Formula, Symmetry, observed, Functional, Remark, Magnetization M [Bohr magnetons per atom]
NbCrSn4, F222, -, PBEsol, -, 0.0
iron chloride FeCl2, I-42d, "FeCl2 (R-3m): saturation moment per atom 1.467 μB (single crystal, in a saturating field, 4.2 K, saturation magnetisation above the metamagnetic transition)", r²SCAN+U+rVV10, -, 0.0
Ta2SbO7, Cc, -, r²SCAN+rVV10, -, 0.0
strontium nickel oxide Sr4NiO5, Immm, -, r²SCAN+U, -, 0.0
manganese iron oxide Mn2Fe2O7, Fd-3m, -, r2SCAN, -, 0.4
MnPdBe intermetallic, P4/mmm, -, r2SCAN, -, 0.0
Ba3IrO5, P4/mbm, -, r2SCAN, the magnetic order is undecided, 0.1
magnesium nickel arsenide MgNi5As4, P4_2mc, -, r²SCAN+rVV10, -, 0.0